DFT results

Calculations on a tetragonal MgHf4N5(110) slab (#87) (10.0 Å film) with v2-sregTM yield a work function φ of 2.88 eV.

Calculations on orthorhombic ScTiNi4Ga2 (#38) with r²SCAN yield a density of states within about 0.4 eV of the Fermi energy of 0.649 states/eV per atom.

With B3LYP, we obtain for grattarolaite (Fe3PO7) (#160) (remark: not the ground state) a theoretical largest spacing between adjacent energy levels near the Fermi level of 3.077 eV, a theoretical HOMO-LUMO energy gap ΔEHL of 3.077 eV and a largest local magnetic moment (spin contribution) of 4.187 μB. Experiment gives Fe3PO7 (R3m) an ordered moment of 4.14 μB (rhombohedral, for Fe, neutron powder diffraction).

With r²SCAN, we obtain for a vanadium-on-tantalum substitution in M-type GdTaO4 (#15) (1 in 4) a cell spin magnetic moment of 28 μB and a largest local magnetic moment (spin contribution) of 6.751 μB.